According to WC, Fe7Pt (Cmmm) has a magnetic moment of 2.13 μB/atom.
According to PET-OMat-S (machine-learned potential), iridium(IV) oxide (IrO2) (Pa-3) has a volume of 10.0 Å³/atom. Experimentally, IrO2 (P42/mnm) has a volume of 10.68 Å³/atom (diffraction).
According to PBEsol, YCoIr4 (Cmmm) (under 10 GPa) has a lattice constant a of 5.216 Å, a lattice constant b of 8.514 Å, a lattice constant c of 4.178 Å, a density of 16.41 g/cm³ and a mean distance to the nearest neighbour of 2.541 Å.
At the PBEsol level, Na3ClI2 (Imm2) shows a density of 2.588 g/cm³, a mean distance to the nearest neighbour of 2.804 Å, a lattice constant a of 4.770 Å, a lattice constant b of 14.59 Å, a lattice constant c of 6.605 Å and a mean distance from the Na site to its first shell of neighbours of 2.700 Å.
At the HSE06 level, As4GeS8 (F-43m) (at 4.5 GPa) shows an onset of strong absorption (10 per μm) of 2.259 eV, a reflectance at 589 nm of 38.65 %, a refractive index at 589 nm of 4.282, an extinction coefficient at 589 nm of 0.144, a refractive index at 193 nm of 1.480 and an extinction coefficient at 193 nm of 2.344.
At the vdW-DF-C09 level, Sc3Pd2Zn3Ga (P-6) shows a volume of 16.8 Å³/atom.
According to PBEsol, diindium trioxide (In2O3) (Cmc21) (ε_biax = -3% in the (001) plane) has a volume of 18.5 Å³/atom. Measurements on unstrained In2O3 (R-3c) find a volume of 12.61 Å³/atom (diffraction).
According to LDA, Sr2IrPt3In4 (P-4m2) (under 3 GPa) has a theoretical band gap of 0.00 eV.
According to MACE-MPA-0 (machine-learned potential), Sn3Bi2Se6 (P-31m) has a formation energy of -0.38 eV/atom.
At the r2SCAN+rVV10 level, CsCl-type cobalt monosilicide (ε_biax = -1.5% in the (001) plane) shows a magnetic moment of 0.43 μB/atom.
According to r²SCAN, C12H10Cl2CdN2O4 (P-1) has an electron effective mass of 5.81 m_e.
At the PET-OMAD-S (machine-learned potential) level, PtAg2Au2 (Cm) (remark: without LO-TO splitting) shows a highest zone-center phonon of 162 cm-1.